We ran r2SCAN meta-GGA on the magnesium lead arsenide MgPb2As2 (space group No. 12) and found that its volume per atom is 27.0 Å3/atom.
We ran DFT-LDA on TaWAs2 (space group Imm2) and found that its volume per atom is 16.1 Å3/atom.
We ran PET-OMat-S (machine-learned potential) on ordered In0.5Ga0.375Al0.125P (space group No. 115) and found that its volume per atom is 23.5 Å3/atom.
When the Hf-V-Pt compound HfVPt2 (space group No. 74) is calculated with AM05, the volume per atom is 16.0 Å3/atom.
When the beryllium gallium aluminum telluride BeGaAlTe4 (space group No. 82) is calculated with DFT (PBEsol), the volume per atom is 28.0 Å3/atom.
When Ca2Au2CoNiP4 (space group No. 21) is calculated with PET-OMat-S (machine-learned potential), the volume per atom is 16.6 Å3/atom.
We ran r2SCAN meta-GGA on Cu5Si (pentacopper silicide) (space group No. 65) and found that its volume per atom is 11.5 Å3/atom.
We ran HSE06 hybrid DFT on the Ir-Zn-Zr-Al compound Ir6Zn3ZrAl2 (space group No. 71) (+1.5% (100) biaxial strain) and found that its volume per atom is 14.4 Å3/atom.
When Hg4ZnSe2Te3 (space group R3m) is calculated with r2SCAN meta-GGA, the volume per atom is 31.7 Å3/atom.
When the Sc-Pd-Au compound Sc3Pd2Au (space group No. 123) is calculated with HSE06 hybrid DFT, the volume per atom is 18.5 Å3/atom.
When ordered Ge0.25Si0.75 (space group No. 9) (uniaxial strain ∥ [100]: -1.5%) is calculated with Tersoff (force field), the volume per atom is 18.8 Å3/atom.
We ran DFT (PBEsol) on SnS2 (stannic sulfide) (space group No. 227) (uniaxial strain ∥ [001]: -3.6%) and found that its volume per atom is 22.9 Å3/atom.
We ran DFT-LDA on Zn2SnS4 (space group I-4) and found that its volume per atom is 20.8 Å3/atom.
Measurements on unstrained WN (P-6m2) find a volume of 10.23 Å³/atom (diffraction). When WN (tungsten mononitride) (space group No. 221) (+2% (001) biaxial strain) is calculated with DFT (PBEsol), the volume per atom is 11.8 Å3/atom.
We ran DFT (PBEsol) on Ge5C3 (space group No. 121) and found that its volume per atom is 14.2 Å3/atom.
We ran PET-MAD-S 1.6 (machine-learned potential) on ordered Sc0.25Al0.75N (space group No. 6) and found that its volume per atom is 11.3 Å3/atom.